First-principles data

formula  symmetry  case  method  remark  top optical phonon [cm⁻¹]  observed
NaSbSe2  R-3m  +1.5% biaxial strain in the (11-20) plane  hybrid DFT (HSE06)  without LO-TO splitting  194  -
MgTaNi2  Fm-3m  -  DFT (r2SCAN)  without LO-TO splitting  327  -
BAl<sub>6</sub>Sb<sub>6</sub>As  R3m  -  DFT (r2SCAN)  without LO-TO splitting  535  -
Ti2WIn  P4/mmm  -  PET-OMat-S (machine-learned potential)  without LO-TO splitting  282  -
ZrNbAs  I4/mmm  biaxially strained by -1.6% in the (001) plane  DFT (r2SCAN)  without LO-TO splitting  291  -
Fr<sub>2</sub>Ag<sub>3</sub>I<sub>2</sub>Br<sub>3</sub>  C2/m  -  DFT (r2SCAN)  without LO-TO splitting  145  -
ordered In<sub>0.25</sub>Ga<sub>0.25</sub>Al<sub>0.5</sub>N  C2/m  at p = 8 GPa  hybrid DFT (HSE06)  without LO-TO splitting  746  -
Te  P3<sub>1</sub>21  [0001]–[1-100] shear strain: +1.5%  hybrid DFT (HSE06)  without LO-TO splitting  158  unstrained Te (P3221): highest zone-centre phonon 141 cm⁻¹ (Raman at room temperature)
In<sub>5</sub>GaP<sub>4</sub>Sb<sub>2</sub>  C222  +0.5% [010] uniaxial strain  DFT (PBEsol)  without LO-TO splitting  321  -
Ba<sub>4</sub>N<sub>2</sub>HCl  R-3m  -  DFT (r2SCAN)  without LO-TO splitting  734  -
Mg<sub>3</sub>Ta<sub>2</sub>O<sub>8</sub>  R-3m  -  PET-OMAD-S+D3(BJ) (machine-learned potential)  without LO-TO splitting  886  -
TiCr<sub>5</sub>  C2/m  -  hybrid DFT (HSE06)  without LO-TO splitting  375  -
NbSn<sub>3</sub>S<sub>8</sub>  P-3m1  -  DFT (LDA)  without LO-TO splitting  339  -
TaVMoS<sub>6</sub>  P3m1  -  r2SCAN+D3(BJ)  doubtful; without LO-TO splitting  459  -
Ba2InTaO6  Fm-3m  -  DFT (r2SCAN)  without LO-TO splitting  817  -
Nb<sub>2</sub>FePtSn<sub>2</sub>  I-42d  -  DFT (r2SCAN)  without LO-TO splitting  273  -
Cs<sub>2</sub>LiInF<sub>6</sub>  P-3m1  [11-20]–[0001] shear strain: +1.5%  DFT (PBEsol)  without LO-TO splitting  504  -
W2PtAg  Amm2  -  DFT (PBEsol)  without LO-TO splitting  213  -
MgAlGaSnAs<sub>4</sub>  I-4  at p = 2 GPa  HISS  without LO-TO splitting  359  -
BaPb<sub>3</sub>O<sub>4</sub>  I4mm  -  DFT (PBEsol)  doubtful: it relaxed to a cell whose proportions differ from the given one's by over 8%; without LO-TO splitting  449  -
TaRu3Ge2  P4/mmm  -1.6% uniaxial strain along [001]  DFT (r2SCAN)  without LO-TO splitting  261  -
Ba<sub>2</sub>CdCaSe<sub>4</sub>  P2/m  -  DFT (PBEsol)  without LO-TO splitting  204  -
LaBiO4  C2/c  -  MACE-MPA-0+D3(BJ) (machine-learned potential)  without LO-TO splitting  579  -
B2 RhAl  -  biaxially strained by +2% in the (111) plane  PET-OMat-S (machine-learned potential)  without LO-TO splitting  288  -
2H-NbS<sub>2</sub>  -  [1-100]–[0001] shear strain: +2.25%  rVV10  without LO-TO splitting  385  unstrained NbS2 (3-layer polytype, R3m): highest zone-centre phonon 450 cm⁻¹ (Raman spectroscopy)
Na<sub>2</sub>MgSiSe<sub>4</sub>  I-42m  -  PBEsol+D4  without LO-TO splitting  411  -
GeSn<sub>6</sub>C  P3m1  -  DFT (PBEsol)  without LO-TO splitting  509  -
Li<sub>2</sub>GeSe<sub>2</sub>Te  Imm2  -  DFT (PBEsol)  without LO-TO splitting  368  -
SrVNO2  Ima2  -  hybrid DFT (HSE06)  without LO-TO splitting  1014  -
ordered MgGe<sub>0.5</sub>Si<sub>0.5</sub>P<sub>2</sub>  I-4  -  hybrid DFT (HSE06)  without LO-TO splitting  480  -
cubic WO<sub>3</sub>  -  biaxially strained by +1.2% in the (111) plane  PBEsol+SOC  without LO-TO splitting  571  -
Na<sub>2</sub>AcLaSe<sub>4</sub>  P2/m  -  DFT (PBEsol)  without LO-TO splitting  174  -